DFT results

r2SCAN run on Lu2BiSbO6 (R3, rhombohedral), under biaxial strain of +1% in the (0001) plane (remark: doubtful; without LO-TO splitting) finished: ω_max(Γ) = 696 cm^-1
MACE-MPA-0 (machine-learned potential) run on CuAgZnSiSTe3 (P1, triclinic), ε_biax = +1.6% in the (001) plane, all other strains zero (remark: without LO-TO splitting) finished: ω_max(Γ) = 370 cm^-1
PBEsol run on CaLaN4 (C2) (remark: without LO-TO splitting) finished: ω_max(Γ) = 1479 cm^-1
PBEsol run on BSiAsN4 (R3) (remark: without LO-TO splitting) finished: ω_max(Γ) = 1268 cm^-1
rev-vdW-DF2 run on HfZr2 (P6/mmm), -1.5% biaxial strain in the (0001) plane (remark: without LO-TO splitting) finished: ω_max(Γ) = 176 cm^-1
PET-OMat-S (machine-learned potential) run on VMoIrAu (Pmmm, orthorhombic) (remark: without LO-TO splitting) finished: ω_max(Γ) = 205 cm^-1
PET-OMat-S+D3(BJ) (machine-learned potential) run on Cd2Be2S3Se (R3m, rhombohedral) (remark: without LO-TO splitting) finished: ω_max(Γ) = 623 cm^-1
r2SCAN run on Pd5Ag (P4/mmm, tetragonal) (remark: without LO-TO splitting) finished: ω_max(Γ) = 211 cm^-1
PET-MAD-S 1.6 (machine-learned potential) run on La3Sn2Ga (P-3m1, trigonal) (remark: without LO-TO splitting) finished: ω_max(Γ) = 128 cm^-1
r2SCAN run on LaTlSSe (P-6m2) (remark: without LO-TO splitting) finished: ω_max(Γ) = 250 cm^-1
PET-OMat-S (machine-learned potential) run on MnFe (Cmmm, orthorhombic) (remark: without LO-TO splitting) finished: ω_max(Γ) = 272 cm^-1
MACE-MPA-0 (machine-learned potential) run on barium yttrium oxide (Cmcm, orthorhombic), cell parameters taken from BaLa2O4 (remark: without LO-TO splitting) finished: ω_max(Γ) = 488 cm^-1
PET-OMat-S+D3(BJ) (machine-learned potential) run on InSbS3 (Cmc2_1, orthorhombic), -2.4% strain applied along the [010] axis (remark: without LO-TO splitting) finished: ω_max(Γ) = 316 cm^-1
PBEsol run on PdSe2F (C222_1, orthorhombic), +2% strain applied along the [100] axis (remark: without LO-TO splitting) finished: ω_max(Γ) = 316 cm^-1
EAM (force field) run on TaPt5 (C2/m) (remark: without LO-TO splitting) finished: ω_max(Γ) = 160 cm^-1
r2SCAN run on Ba2Cu3S5 (Cmmm, orthorhombic) (remark: without LO-TO splitting) finished: ω_max(Γ) = 350 cm^-1
r2SCAN+rVV10 run on ScGe2GaSe5 (P3m1) (remark: without LO-TO splitting) finished: ω_max(Γ) = 294 cm^-1
PBEsol run on In2PN (P3m1, trigonal) (remark: without LO-TO splitting) finished: ω_max(Γ) = 524 cm^-1
PET-OMat-S (machine-learned potential) run on VMg3Se4 (P-43m, cubic) (remark: without LO-TO splitting) finished: ω_max(Γ) = 305 cm^-1
AM05 run on Cs2Ag2SeTe (P-6m2) (remark: without LO-TO splitting) finished: ω_max(Γ) = 159 cm^-1
SevenNet-l3i5 (machine-learned potential) run on SnZnSeTe (Pm, monoclinic) (remark: without LO-TO splitting) finished: ω_max(Γ) = 203 cm^-1
PET-MAD-S 1.6 (machine-learned potential) run on Au2HgGeTe4 (I-42m, tetragonal) (remark: without LO-TO splitting) finished: ω_max(Γ) = 201 cm^-1
PBEsol run on double perovskite Ba2CdWO6 (Fm-3m, cubic) (remark: without LO-TO splitting) finished: ω_max(Γ) = 835 cm^-1 [observed: highest zone-centre phonon = 845 cm⁻¹ (powder, Raman)]
r2SCAN run on LaZrBi (P4/nmm) (remark: without LO-TO splitting) finished: ω_max(Γ) = 197 cm^-1